a SrCrMn₂F₈(0 1 0) slab in Cmmm (11.1 Å thin film) was studied in HSE (remark: not the ground state), where its theoretical band-gap energy equals 3.1 eV.

Within rMS-RPBEl, substitutional Bi on the Cu site in PtCu₃ in Pm-3m (1-in-24 replacement) (remark: doubtful: it includes the strain energy of another functional's geometry) is found to have a ΔE_sub of 0.6 eV.

Within GGA-PBEsol, TaMo₆ in R-3m is found to have a volume per atom of 16 Å^3/atom.

Within PBEsol+DMFT, a Ni₄Al(0 0 1) slab in Imma (5.9 Å thin film) is found to have a theoretical band-gap energy of 0.0 eV.

Within MS1, Cs₄CuBr₃ in Cmmm (remark: doubtful) is found to have a conduction-band effective mass of 0.68 m0.

Within GGA-PBEsol, a neutral Sb antisite on the As site (next to 2 Al and 2 Ga) in Ga₅AlAs₂Sb₄ in Cm (vs. pure elements, 36 atoms/cell) is found to have a defect formation enthalpy ΔHf of 0.4 eV.

Within rVV10, Br substituting for O (site 1 of 2) in Sn3O4 in P21/c (1 in 16) is found to have a theoretical largest spacing between adjacent energy levels near the Fermi level of 1.080 eV and a theoretical HOMO-LUMO energy gap ΔEHL of 0.000 eV. Measurements on Sn3O4 (P21/c) find a band gap of 2.61 eV (nanostructure, diffuse reflectance).

CoPS in P2₁/c was studied in HISS, where its theoretical band-gap energy equals 1.8 eV. Experimentally, CoPS (pyrite-type derivative, tetragonal) has a band gap of 0.4 eV (298 K).